We ran SevenNet-l3i5 (machine-learned potential) on SnSi3 (Pmma) and found that its V/N is 23.6 Å³/atom.
When PtPdS4 (P2/m, No. 10) is calculated with rev-vdW-DF2, the V/N is 17.6 Å³/atom.
We ran PET-OMAD-S+D3(BJ) (machine-learned potential) on 2H-SnS2 (P-3m1, No. 164) and found that its V/N is 21.0 Å³/atom.
When MnFe6 (C2/m, No. 12) is calculated with MEAM (force field), the V/N is 11.8 Å³/atom.
When ordered Al0.5Ga0.5P (P-4m2, No. 115) is calculated with GFN1-xTB (tight binding), the V/N is 21.9 Å³/atom.
We ran DFT-PBE on thiospinel FeSc2S4 and found that its V/N is 20.6 Å³/atom. When it is measured, the volume is 20.82 Å³/atom (diffraction).
When orthorhombic AgInS2 is calculated with DFT (r2SCAN), the V/N is 24.7 Å³/atom. Experiment gives it a volume of 24.22 Å³/atom (diffraction).
When rock salt CdS is calculated with DFT-PBE, the V/N is 20.8 Å³/atom. Measurements on CdS (F-43m) find a volume of 24.81 Å³/atom (diffraction).
We ran DFT (LDA) on ordered ZnSe0.5Te0.5 (P-4m2, No. 115) and found that its V/N is 24.2 Å³/atom.
When ordered In0.4Al0.6As (C2, No. 5) is calculated with DFT-PBEsol (remark: doubtful), the V/N is 24.8 Å³/atom.
When Si2C (Imm2, No. 44) is calculated with DFT-PBE, the V/N is 13.1 Å³/atom.
We ran SevenNet-l3i5 (machine-learned potential) on PbMg2S3O12 (P63/m, No. 176) and found that its V/N is 13.7 Å³/atom.